1. MgAgAs-type NiLuSb, +3.6% biaxial strain in the (111) plane, other dimensions held: MACE-MPA-0 (machine-learned potential) lowest optical phonon at the zone centre (negative if imaginary) 132.5 cm⁻¹
2. BaSrZr2O6 in Pmm2: DFT (LDA) formation energy -3.69 eV per atom
3. Sc2AlGaN4 in P-1, P-1 order with 80% unlike pairs: AM05 hole mass (harmonic mean over directions) 0.401 m_e, energy relative to the Cm order 3.264 meV/atom
4. Ga2PSb in P3m1: DFT (PBE) density 4.796 g/cm³, mean distance to the nearest neighbour 2.470 Å, lattice constant a 4.133 Å, lattice constant c 6.838 Å, mean distance from the P site to its 4 nearest neighbours 2.467 Å
5. In2TeSe, sheet, -2% biaxial strain in its plane: PET-OMat-S (machine-learned potential) lowest optical phonon at the zone centre (negative if imaginary) 24.63 cm⁻¹
6. actinium nitride in P6_3mc, +1.5% biaxial strain in the (0001) plane: DFT (r2SCAN) volume 25.0 Å³ per atom
7. Al5AgTi2 in P2: DFT (PBEsol) density of states within about 0.2 eV of the Fermi level 0.649 states/eV per atom
8. SnZrS2Se2, sheet: hybrid DFT (HSE06) (remark: doubtful) electron affinity 6.08 eV
9. V2SbO6 in P4_2nm: PBE+U net magnetic moment 0.33 μB per atom
10. α-tungsten diphosphide: DFT (PBEsol) volume 14.5 Å³ per atom [experiment: volume 14.60 Å³/atom (diffraction)]
11. AuSrAs in P6_3/mmc, -3% biaxial strain in the (10-10) plane: PET-OMat-S (machine-learned potential) (remark: without LO-TO splitting) highest zone-center phonon frequency 163 cm⁻¹
12. Heusler Ru2AlTi in Fm-3m: DFT (r2SCAN) density of states within about 0.2 eV of the Fermi level 0.856 states/eV per atom, mean Fermi velocity 3.412 10⁵ m/s
13. AlInN2 in P3m1, on the lattice of GaAlN2: DFT (PBE) mean distance to the nearest neighbour 1.875 Å, mean distance from the In site to its 4 nearest neighbours 2.025 Å
14. ZnMgO2 in R-3m, -0.8% biaxial strain in the (0001) plane: DFT (PBE) static dielectric constant 17.3
15. PbScPBr2 in P-6m2, on the lattice of ScPbPI2: r2SCAN+rVV10 (remark: doubtful) mean electron effective mass 1.64 electron masses
16. CrRuCN in P6_3mc, at 7.5 GPa: MACE-MPA-0 (machine-learned potential) volume 8.4 Å³ per atom
17. CaSrNCl in R3m, +2.4% biaxial strain in the (0001) plane: DFT (PBEsol) energy relative to the unstrained cell 9.525 meV/atom, mean in-plane stress, positive in tension 2.997 GPa
18. aluminium chloride in C2/m, +2% biaxial strain in the (001) plane, other dimensions held: PBE+D3(BJ) mean distance to the nearest neighbour 2.344 Å, shortest distance from Cl to its first shell of neighbours 2.344 Å, longest distance from Cl to its first shell of neighbours 2.345 Å
19. ZrHfSe4, sheet, +1% uniaxial strain along a shortest lattice vector: rVV10 hole mass (harmonic mean over directions) 0.159 m_e
20. Zn3MgO4 in P3m1: AM05 mean electron effective mass 0.22 electron masses
21. ZrSiO4 in Cmmm: PET-OMAD-S (machine-learned potential) volume 10.3 Å³ per atom [experiment: ZrSiO4 (I41/amd): volume 10.93 Å³/atom (diffraction)]
22. GePb2C3 in P3m1: DFT (PBE) density of states within about 0.2 eV of the Fermi level 0.230 states/eV per atom
23. ZnPbS2 in R-3m: DFT (LDA) (remark: without LO-TO splitting) highest zone-center phonon frequency 323 cm⁻¹
24. SnGe4Te5 in I4/mmm: MACE-MPA-0 (machine-learned potential) lowest optical phonon at the zone centre (negative if imaginary) -74.37 cm⁻¹
25. AlGaIn2P4 in P3m1: HSE06@PBE computed band gap 1.39 eV [experiment: Al0.25Ga0.25In0.5P (alloy, F-43m): band gap 2.25 eV (disordered alloy, at direct-indirect crossover composition)]
26. tetragonal BTO, +1.8% shear strain between [110] and [001]: DFT (PBEsol) (remark: without LO-TO splitting) highest zone-center phonon frequency 533 cm⁻¹ [experiment: unstrained BaTiO3 (P4mm): highest zone-centre phonon 519 cm⁻¹ (polycrystal, Raman)]
27. SnCe2SiO8 in I-4m2, -1% biaxial strain in the (110) plane: SevenNet-0 (machine-learned potential) lowest optical phonon at the zone centre (negative if imaginary) 77.53 cm⁻¹
28. SnHg4Se4Te in R3m: PET-OMat-S (machine-learned potential) volume 26.1 Å³ per atom
29. SnZrBa2O6 in Fm-3m: DFT (PBE) volume 14.9 Å³ per atom
30. hafnium titanate in Pmn2_1, at 20 GPa: DFT (PBE) volume 10.7 Å³ per atom
31. Co2LiO4 in Imma: DFT (r2SCAN) net magnetic moment 0.00 μB per atom
32. In3Cu7 in C2, -1% uniaxial strain along [010]: PW91 density of states within about 0.2 eV of the Fermi level 0.264 states/eV per atom